Calculations on zinc-blende InP in F-43m (-1.2% equibiaxial strain in (001)) with DFT (r2SCAN) yield an average electron effective mass of 0.08 m_e. In the lab, unstrained InP (cubic, F-43m) shows an electron mass of 0.08 m_e.
Calculations on CoNiSn4 in P4/mmm with DFT-PBE yield a near-Fermi-level density of states (DOS, window half-width ≈ 0.2 eV) of 0.378 states/eV per atom.
Calculations on a nanosheet of SnTiSSe3 (+1% uniaxial strain along the shortest lattice vector) with PET-OMAD-S (machine-learned potential) (remark: without LO-TO splitting) yield an ω_max(Γ) of 317 cm⁻¹.
With WC, we obtain for cubic Ag2O a volume per atom of 17.4 Å³ per atom. Experiment gives it a volume of 17.98 Å³/atom (diffraction).